Simulation summary

formula; space group; case; measured; functional; remark; result
amorphous In-Zn oxide (In:Zn = 1:1); -; "O atom (bonded to 3 In; to 4 In without the defect; 2.84 Å from the defect) at interstitial H (charge -1; as H on metal; nearest metals In at 1.7 Å, In at 1.9 Å, In at 2.7 Å, In at 2.8 Å and In at 3.4 Å)"; -; r²SCAN; "not checked against measurements; a learned potential made the glass; usually not the lowest form at this charge; without the cell's charged background, about 0.2 eV higher per unit of positive charge; with the core hole its sign may differ"; "ΔEB(O 1s, initial state) with respect to the pristine-film O average -0.62 eV; ΔEB(O 1s, initial state) with respect to the same site in the defect-free cell -0.18 eV"
Ru(0001) with its terrace covered by 1.0 Cl per nm²; -; etch step *RuCl + *Cl → RuCl2(g) (the Ru is an adatom, and takes Cl from the terrace), 1.01 nm² surface cell; -; r2SCAN+rVV10; "not checked against measurements; a higher saddle may lie on the way"; "barrier height 0.56 eV; reverse activation energy from the adsorbed products 0.39 eV"
reaction TaH3Cp2* + H* → TaH3(Cp)* + CpH* on Si-terminated TaSi2(10-12); -; -; -; rev-vdW-DF2; "this method missed its lab check; a lower path, on which other bonds change too, may exist; only an estimate, as no saddle converged; further bonds break past the saddle"; activation energy Ea (reference: reactants adsorbed separately) 1.65 eV
bare monoclinic HfO2(001); -; "surface Hf atom (bonded to 5 O, and to 2 O of the adsorbate; 0.9 Å below the adsorbate-free surface's top heavy atom; one of 2 alike) beside reacted O3 (split into O2 (on Hf) and O (on Hf and O)), coverage 0.95 per nm²"; -; PBEsol ΔSCF on r2SCAN+rVV10 geometries; "its lab check passed, but had no case like this; the surface is metastable, as it has a lower form; other products may be lower; less sure for a transition metal in a compound"; XPS chemical shift of Hf 4f7/2 from the substrate component 0.08 eV
substitutional Ti at the Cu site 1.0 Å below the Al-terminated θ-CuAl2(001) surface; -; -; -; rev-vdW-DF2; -; "Ti height above the topmost atoms of the clean surface -0.77 Å; off-centre displacement of the titanium atom 0.46 Å; shortest Ti–Al distance 2.66 Å; shortest Ti–Cu distance 2.68 Å; QTAIM charge of Ti 0.69 e; max. host atom displacement 0.99 Å"
one Ag atom on free-standing monolayer 1T-HfS2 with one S vacancy in the upper face; -; where it lands from above; -; r2SCAN+rVV10; -; "atoms-in-molecules (AIM) charge on Ag -0.38 e; minimum Ag–Hf separation 2.90 Å"
monoclinic (P21/c) HfO2 with Mg on 3.12% of the cation sites and compensating vacancies on 1.56% of the O sites; -; clamped to the polar phase's (111) plane at -2% biaxial strain, in its own lowest orientation, one quasi-random Hf31MgO63 cell; -; r2SCAN+rVV10; the monoclinic phase is strongly distorted; "unit-cell volume per cation site 34.08 Å3; mean in-plane stress (tensile positive) -3.0 GPa"
gas-phase dissociation InMe3(OMe2) → InMe2(OMe2) + CH3; -; -; -; B2GP-PLYP-D3(BJ)//ωB97X-D3(BJ); not checked against measurements; ΔE_diss(0 K) 2.77 eV
clean (111) surface of copper; -; "reaction Zr(NMe2)4 → Zr(NMe2)3* + NMe2* (Zr(NMe2)4 = tetrakis(dimethylamido)zirconium) at a full inhibitor layer of acetic acid (bound by AcOH → C2H3O2* + ½ H2; 6.7 per nm²), 1.48 nm² supercell"; -; rev-vdW-DF2//r2SCAN+rVV10; "not checked against measurements; a surface atom is drawn up, over an unknown barrier; the inhibitors move aside, over an unknown barrier"; reaction energy from the separated reactants to the adsorbed products 0.39 eV
bare TiN(100); -; "tetrakis(dimethylamido)zirconium adsorbed on a full inhibitor layer of aniline (bound by aniline → C6H6N* + ½ H2; 4.5 per nm²), less one molecule per cell,, 1.78 nm² cell"; -; transition-state theory on rev-vdW-DF2//r2SCAN+rVV10; "not checked against measurements; with estimated vibrations"; decadic logarithm of the molecular desorption rate constant in s⁻¹ at 150 °C 12.5
the gas-phase dissociative ionization e⁻ + AsHF2 → AsHF⁺ + F + 2 e⁻; -; -; -; PBE0-D3(BJ)//ωB97X-D3(BJ); not checked against measurements; thermochemical threshold Eth(0 K) 13.82 eV
H/Si(100)-(2×1) at 1 ML coverage (one H on each dimerized Si); -; "band of the symmetric C-H stretch of CH2 bonded to C and Si (mixed with the C-H stretch of CH2 bonded to two C; one mode per cell) at the reacting site after the step Si-H* + Si(nPr)(OMe)3 → Si-Si(nPr)(OMe)2* + MeOH, cell area 1.2 nm²"; -; r2SCAN+rVV10; the product may have lower forms; "average length of the stretching bonds 1.099 Å; longitudinal interatomic force constant (Cartesian IFC) of the bond 28.7 eV/Å²; contrib. of named motion to band 73 %"
the aqueous reaction H2O + Ge(GeH3)3(SiH2OH) → SiH2(OH)2 + GeH(GeH3)3; -; undissociated molecules at 1 mol/L in pure water, no explicit solvent; -; LC-ωPBE-D3(BJ)/SMD//B3LYP-D4; checked against only a few measurements; reaction Gibbs energy ΔrG at 25 °C -77.0 kJ/mol
gas-phase addition MoO2(acac)2 + H2O → MoO(acac)2(OH)2; -; acac: acetylacetonate; -; ωB97M-V//ωB97X-D3(BJ); -; "Eckart transmission coefficient for the highest-energy transition state at 100 °C 3.8; Eckart transmission coefficient for the highest-energy transition state at 200 °C 2.2; Eckart transmission coefficient for the highest-energy transition state at 300 °C 1.7; Eckart transmission coefficient for the highest-energy transition state at 400 °C 1.5"
the 180° domain wall on (10-10) in wurtzite ZnO; -; the zigzag inversion boundary IDB*, at +5% biaxial strain across the polar axis; -; r2SCAN+rVV10; "not checked against measurements; small changes of the gap are unreliable"; "calculated VBM–CBM gap (of a single domain, on the supercell's k-mesh) 1.25 eV; calculated VBM–CBM gap (with the walls, on the supercell's k-mesh) 1.25 eV; upward shift of the valence band top from its single-domain position 0.01 eV; Ec − Ec(single domain) 0.01 eV"
CoSi2; Fm-3m; (311) surface, outer planes as cut: Co/Si/Si/Co at depths of 0.0/0.4/1.2/1.6 Å; CoSi2 (Fm-3m): work function = 4.77 eV (photoemission in ultrahigh vacuum); RPBE//rev-vdW-DF2; not checked against measurements; electron work function 3.96 eV